Calculated properties

crystal  space group  case  experimental value  method  volume [Å3/atom]
monoclinic Cd₄SSe₂Te  #8  -  -  BLYP  32.2
tetragonal perovskite lead titanate  -  +1% (001) biaxial strain  unstrained PbTiO3 (P4mm): volume = 12.63 Å³/atom (diffraction)  GGA-PBEsol  12.5
rhombohedral AlYN₂  #166  -  -  DFT-LDA  11.0
21R-silicon carbide  -  [1-100] axis strained uniaxially by +4.5%  unstrained SiC (P3m1): volume = 10.35 Å³/atom (diffraction)  GGA-PBEsol  10.7
orthorhombic Co₂CaO₄  #63  -2.25% (001) biaxial strain  -  DFT-LDA  8.8
cubic SnAg  #221  -  -  PET-OMAD-S (machine-learned potential)  20.9
monoclinic Au₃Pd  #12  +1.6% (100) biaxial strain  -  SevenNet-l3i5 (machine-learned potential)  17.6
ZrO2  P42/nmc  -1.5% biaxial strain in the (001) plane  unstrained ZrO2 (P42/nmc): volume = 11.13 Å³/atom (diffraction)  SevenNet-l3i5 (machine-learned potential)  11.5